First-principles data

When PbAl2TiO6 (lead aluminum titanium oxide) (space group P4/mmm) (in the PbAl2HfO6 lattice) is calculated with LDA, the calculated bandgap energy is 0.47 eV. We ran HSE06@PBE on GeSiO4 (space group Cmmm) (biaxially strained by +1.6% in the (001) plane, cell otherwise fixed) and found that its calculated bandgap energy is 4.27 eV. When Na2TaNbO6 (sodium tantalum niobium oxide) (space group Fm-3m) is calculated with r²SCAN, the calculated bandgap energy is 2.36 eV. We ran HSE on In3SbS2Se4 (space group Cm) and found that its calculated bandgap energy is 0.95 eV. We ran GGA-PBEsol on Cd2ZnTe3 (cadmium zinc telluride) (space group I-4m2) and found that its calculated bandgap energy is 0.74 eV. When CuWO4 (copper tungsten oxide) (space group P-1) (-0.5% strain applied along the [010] axis) is calculated with GGA-PBE (remark: doubtful: the gap is so narrow that the bands may be crossed or inverted), the calculated bandgap energy is 0.10 eV. Experiment gives unstrained CuWO4 (triclinic, wolframite-related, P-1) a band gap of 2.3 eV (300 K, optical absorption). We ran HSE on an ultrathin sheet of Cr2I2ClBr3 (+1% in-plane biaxial strain) and found that its calculated bandgap energy is 2.57 eV. We ran HSE06@PBE on Zn2SSe (space group P-4m2) (uniaxial ε_[100] = -1.5%, ε_⊥ = 0) and found that its calculated bandgap energy is 2.74 eV. When HCl (space group I4mm) (under 2 GPa) is calculated with GW (G0W0 from LDA), the calculated bandgap energy is 8.06 eV. We ran GGA-PBEsol on Ga2Al2Sb3P (space group P3m1) (biaxially strained by +3% in the (0001) plane, cell otherwise fixed) and found that its calculated bandgap energy is 0.00 eV. When Pu2C3-type Y2C3 (biaxial ε_∥ = +2.25%, (001) plane) is calculated with LDA, the calculated bandgap energy is 0.00 eV. As measured, unstrained Y2C3 (Pu2C3 type, I-43d) has a band gap of 0 eV (a metal, no gap). When InAlAsP (space group Pmm2) is calculated with HSE, the calculated bandgap energy is 1.83 eV. We ran HSE on Sn3S2Se4 (space group P3m1) and found that its calculated bandgap energy is 1.28 eV. When HfZr2TiN4 (hafnium zirconium titanium nitride) (space group Pmm2) (biaxial ε_∥ = +3%, (001) plane) is calculated with r²SCAN, the calculated bandgap energy is 0.00 eV. When SrCdPCl (space group Pmm2) (in the CaCdPCl lattice) is calculated with RPBE, the calculated bandgap energy is 0.00 eV. When cubic AlF3 (biaxial ε_∥ = -3%, (001) plane) is calculated with HSE, the calculated bandgap energy is 10.31 eV. In experiments on unstrained AlF3 (R-3c), the band gap is 11.0 eV (approximate value). We ran GGA-PBEsol on W4GeSi7 (space group Pm) and found that its calculated bandgap energy is 0.00 eV. We ran LAK on HgS (mercury sulfide) (space group P6_3mc) (applied [11-20]–[1-100] shear of +2.25%) and found that its calculated bandgap energy is 0.00 eV. Measurements on unstrained HgS (P3121) find a band gap of 2.1 eV (red form). We ran HSE on Al2GaN3 (space group P3m1) and found that its calculated bandgap energy is 4.45 eV. As measured, Al2GaN3 (alloy, P63mc) has a band gap of 4.87 eV (film, optical transmittance and reflectance). When Ba2Si3 (barium silicide) (space group Imm2) is calculated with GGA-PBEsol, the calculated bandgap energy is 0.00 eV. When the Ta-W compound TaW (space group Cmmm) (biaxial ε_∥ = -1.2%, (100) plane) is calculated with GGA-PBE, the calculated bandgap energy is 0.00 eV. We ran GW (G0W0 from PBE) on rock-salt CdS and found that its calculated bandgap energy is 1.29 eV. Experimentally, CdS (hexagonal, P63mc) has a band gap of 2.42 eV. We ran GW (G0W0 from PBE) on Hf2ZrTiO8 (hafnium zirconium titanium oxide) (space group P2) and found that its calculated bandgap energy is 4.75 eV. We ran HSE on Au6CdZrSe6 (space group R3) (-0.75% biaxial strain in the (0001) plane) and found that its calculated bandgap energy is 1.16 eV.